Calculated properties

A15 Ta3Sn, +1% strain applied along the [111] axis by r²SCAN => V/N 19 Å³/atom [experimental value: unstrained Ta3Sn (Pm-3n): volume = 18.36 Å³/atom (diffraction)]
TiZn7 (space group Fm-3m, no. 225) by GGA-PBEsol => V/N 14 Å³/atom
C5H8F4N2O (space group C2/c), +1.5% biaxial strain in the (001) plane by r2SCAN+D3(BJ) => V/N 9 Å³/atom [experimental value: unstrained C5H8F4N2O (C2/c): volume = 9.04 Å³/atom (93 K, diffraction)]
LiTaSe3 (space group R3c) by GGA-PBEsol => V/N 21 Å³/atom
CsLiTeBr4Cl2 (space group C2), at 8 GPa by PET-OMAD-S (machine-learned potential) => V/N 24 Å³/atom
TaW3S5Se3 (space group Cm, no. 8), +1% biaxial strain parallel to (100) by r2SCAN+D3(BJ) => V/N 20 Å³/atom
ScTaCo4Ga2 (space group P-6m2, no. 187) by HISS (remark: doubtful) => V/N 15 Å³/atom
MnGe3S4 (space group Pmmm, no. 47) by MACE-MPA-0 (machine-learned potential) (remark: not the ground state) => V/N 20 Å³/atom